{"formula": "zinc-blende gallium arsenide", "observed": "band gap = 1.42 eV (300 K, bulk)", "xc": "r²SCAN", "calculated least direct gap [eV]": 0.96}
{"formula": "powellite (calcium molybdate)", "observed": "band gap = 3.79 eV (tetragonal scheelite, powder, UV-vis diffuse reflectance), density = 4.3 g/cm³ (powellite)", "xc": "r²SCANh", "calculated least direct gap [eV]": 4.73, "density [g/cm³]": 4.30, "energy above competing phases [meV/atom]": -188}
{"formula": "strontium platinum oxide Sr2Pt3O8", "sg": "C2/m, no. 12", "xc": "r²SCAN", "calculated least direct gap [eV]": 1.71}
{"formula": "sodium lutetium niobium oxide NaLu2NbO6", "sg": "Pnnm, no. 58", "xc": "HSE06", "calculated least direct gap [eV]": 4.93}
{"formula": "silver tantalum sulfide Ag3TaS4", "sg": "I-43m, no. 217", "xc": "HSE06", "calculated least direct gap [eV]": 2.51}
{"formula": "potassium manganese oxide KMnO2", "sg": "P21/m, no. 11", "xc": "HSE06", "calculated least direct gap [eV]": 4.07, "density [g/cm³]": 3.67}
{"formula": "strontium chromium antimonide SrCrSb", "sg": "P4/nmm, no. 129", "xc": "r²SCAN", "calculated least direct gap [eV]": 0.27}
{"formula": "calcium neptunium fluoride CaNpF6", "sg": "P21/m, no. 11", "xc": "r²SCAN", "calculated least direct gap [eV]": 1.56}
{"formula": "Bi2O2ICl", "sg": "P4mm, no. 99", "xc": "r²SCAN+rVV10", "calculated least direct gap [eV]": 2.36}
{"formula": "Be3BN3", "sg": "R3c, no. 161", "xc": "r²SCAN", "calculated least direct gap [eV]": 3.81}
{"formula": "ZnGaON", "sg": "P3m1", "xc": "HSE06", "calculated least direct gap [eV]": 2.67}
{"formula": "Rb2WSe4", "sg": "Pnma", "xc": "HSE06", "calculated least direct gap [eV]": 2.00, "calculated band gap with spin-orbit coupling [eV]": 1.98}
{"formula": "bismuth gallium oxide BiGaO3", "sg": "Pc, no. 7", "xc": "HSE06+D3", "calculated least direct gap [eV]": 4.13, "calculated band gap with spin-orbit coupling [eV]": 3.29, "density [g/cm³]": 8.62, "energy above competing phases [meV/atom]": 21}
{"formula": "NiSe6I2", "sg": "P-1, no. 2", "xc": "HSE06", "calculated least direct gap [eV]": 1.56}
{"formula": "silver nickel bromide AgNiBr3", "sg": "R-3, no. 148", "xc": "HSE06", "calculated least direct gap [eV]": 3.17}
{"formula": "Cs2CrCl4", "sg": "Cmce", "xc": "PBE+U", "calculated least direct gap [eV]": 2.21}
{"formula": "sodium hydrogen difluoride", "sg": "R-3m, no. 166", "xc": "HSE06", "calculated least direct gap [eV]": 9.22}
{"formula": "CuCdPS4", "sg": "Pna21, no. 33", "xc": "HSE06", "calculated least direct gap [eV]": 2.62}
{"formula": "manganese technetium oxide MnTcO3", "sg": "R32, no. 155", "xc": "r²SCAN+U", "calculated least direct gap [eV]": 1.54}
{"formula": "yttrium oxyiodide", "sg": "P4/nmm, no. 129", "xc": "r²SCAN+rVV10", "calculated least direct gap [eV]": 4.17}
{"formula": "cesium hexachloroiridate(IV)", "sg": "I4/mmm, no. 139", "xc": "r²SCAN", "calculated least direct gap [eV]": 0.16}
{"formula": "lithium tungstate(IV)", "observed": "Li2WO4 (R-3): optical gap = 3.5 eV (indirect allowed Tauc fit, UV-Vis Kubelka-Munk Tauc plot)", "xc": "HSE06", "calculated least direct gap [eV]": 5.65, "calculated band gap with spin-orbit coupling [eV]": 5.36, "density [g/cm³]": 6.14, "energy above competing phases [meV/atom]": 57}
{"formula": "strontium orthotitanate", "sg": "Pnma, no. 62", "observed": "Sr2TiO4 (I4/mmm): band gap = 3.25 eV (powder, photoelectrochemical photocurrent spectrum), density = 4.7 g/cm³", "xc": "r²SCANh", "calculated least direct gap [eV]": 5.22, "calculated band gap with spin-orbit coupling [eV]": 5.10, "density [g/cm³]": 3.96, "energy above competing phases [meV/atom]": 31}
{"formula": "strontium tin sulfide Sr2SnS4", "sg": "Ama2, no. 40", "xc": "HSE06", "calculated least direct gap [eV]": 3.60}
{"formula": "beryllium metaphosphate", "sg": "C2, no. 5", "xc": "PBE0", "calculated least direct gap [eV]": 9.18, "density [g/cm³]": 2.72, "energy above competing phases [meV/atom]": 10}
{"formula": "Lu4N2S3", "sg": "Pnnm", "xc": "HSE06", "calculated least direct gap [eV]": 2.42}
{"formula": "zinc hexafluorozirconate", "sg": "Fm-3m, no. 225", "xc": "HSE06", "calculated least direct gap [eV]": 8.86, "density [g/cm³]": 3.41, "energy above competing phases [meV/atom]": -33}
{"formula": "KFeSi2O6", "sg": "P1, no. 1", "xc": "r²SCAN+U", "calculated least direct gap [eV]": 3.66}
{"formula": "barium actinium niobium oxide Ba2AcNbO6", "sg": "Fm-3m, no. 225", "xc": "HSE06", "calculated least direct gap [eV]": 4.60}
{"formula": "mercury zinc oxide HgZnO2", "sg": "I-4m2, no. 119", "xc": "HSE06", "calculated least direct gap [eV]": 3.04}
{"formula": "BiCdSe2Br", "sg": "Pnma, no. 62", "xc": "PBE", "calculated least direct gap [eV]": 1.37}
{"formula": "rubidium palladium iodide Rb2PdI5", "sg": "C2/m, no. 12", "xc": "HSE06", "calculated least direct gap [eV]": 0.89}